Computed values

Within r²SCAN+rVV10, As2 Ba2 Cd1 (Cmc2₁) is found to have a density-of-states mass of the electrons of 0.18 mₑ, an electron mass in the lightest direction of 0.16 mₑ, an electron mass in the heaviest direction of 0.24 mₑ, an electrons' distance to the next band at their edge of 0.89 eV, a density-of-states mass of the holes of 0.54 mₑ and a hole mass in the lightest direction of 0.24 mₑ.

Within DFT-r2SCAN, AgBiCdSe3 (P3m1) is found to have a density of 7.53 g/cm³, an energy above competing phases of 45 meV/atom and a cohesive energy of 2.72 eV/atom.

Within DFT-HSE06, RbPN2 (Fd-3m) is found to have a calculated band gap of 4.3 eV.

Pa14Ni8Cu42Al (P-6) was studied in DFT-r2SCAN, where its formation energy equals -0.1 eV per atom.

Within DFT-r2SCAN, Li1 N3 Si2 (Cmc2₁) is found to have a hole mass in the heaviest direction of 5.40 mₑ, a holes' distance to the next band at their edge of 0.11 eV, an electrons' least distance to the next band, among the states near their edge of 0.09 eV, a holes' least distance to the next band, among the states near their edge of 0.00 eV, a distance from the electrons' edge to the other spin's of 0.00 eV and a distance from the holes' edge to the other spin's of 0.00 eV.

Ag1 Au1 Ba2 (Amm2) was studied in PBEsol with the coupling to phonons, where its Sommerfeld coefficient γ equals 8.81 mJ/(mol K²).

K2 O3 Pb2 (I2₁3) was studied in an optimally tuned hybrid (PBE-based), where its tuned share of exact exchange at short range equals 24.0 % and its spread of the Wannier function that it's tuned on equals 4.30 Å².

Within phonons at Γ and the response to a field (r²SCAN+rVV10), In1 Se2 Tl1 (R3m) (temperature: 600, carriers: electrons, doping: 19) is found to have a static permittivity, as AMSET was given it of 32.0 and a polar phonon's effective energy of 19 meV.

Within DFT-PBEsol, zincblende ZnS (F4̄3m) is found to have a mean linear thermal expansion at 300 K in the full quasi-harmonic approximation by PBEsol of 7.1 10⁻⁶/K and a share of the other modes' expansion at 300 K that stiffening modes cancel, by PBEsol of 14 %. In experiments on it, the linear thermal expansion coefficient is 6.7 10⁻⁶/K (sphalerite, 313 K).

Within DFT-r2SCAN, MgGeO3 (Pbca) is found to have a static dielectric constant of 8. Experiment gives MgGeO3 (Pbca) a static permittivity of 6.8 (polycrystal, microwave dielectric measurement).

Within DFT-r2SCAN, B4 Mg1 W1 (P6/mmm) is found to have a share of sunlight that a flat surface absorbs of 42 %, a plasmonic quality −ε1/ε2 at 633 nm of 0.32, a reflectance at 633 nm of 57 % and a transmittance of daylight through a film 10 nm thick of 35 %.

B1 Pt3 Th1 (P4mm) was studied in DFT-r2SCAN, where its volume equals 17 Å³ per atom.